Formula	Symmetry	System	Theory	Remark	Result	measured
trigonal Te	P3121	+1.5% uniaxial strain along [11-20], other dimensions held	PBE+rVV10L	-	ΔE vs. the undeformed cell 0.907 meV per atom; uniaxial stress (tension positive) 0.598 GPa	-
CsPbSnI₅	Fmmm	-	PBE	-	volumetric mass density 5.092 g cm⁻³; mean NN distance 3.221 Å; lattice parameter a 12.95 Å; b-axis length 12.96 Å; length of lattice vector c 17.00 Å; first-shell ⟨d⟩ at the I site 3.216 Å	-
Hf2Ti2VSi3	Pm	+1.5% biaxial strain in the (010) plane	PET-OMat-S (machine-learned potential)	-	atomic volume 16.8 Å^3/atom	-
hexagonal diamond elemental tin	-	-	GFN1-xTB (tight binding)	without LO-TO splitting	ω_max(Γ) 224 cm-1	Sn (beta-Sn, body-centred tetragonal, I41/amd): highest zone-centre phonon 125.1 cm⁻¹ (300 K, Raman scattering)
AlBiFe₂O₆	R3	using the ScBiFe₂O₆ cell parameters	PBEsol	-	mean NN distance 1.984 Å; average of the 6 shortest interatomic distances from the Al site 1.972 Å	-
Ga3AlAs4	Pmm2	+3% uniaxial strain along [100]	HSE06@PBE	-	calculated band gap 1.30 eV	Ga0.75Al0.25As (alloy, F-43m): band gap 1.81 eV (film, 300 K, direct, reflectivity)
Co₃Zn₂O₈	P6₃mc	-1% (0001) biaxial strain	r²SCAN	-	calculated band gap 0.42 eV	-
dipotassium disilicate (K₂Si₂O₅)	I4₁/a	+2% biaxial strain in (110), no Poisson relaxation	PBEsol	doubtful	directional harmonic mean hole mass ⟨1/m_h*⟩⁻¹ 5.315 m₀	-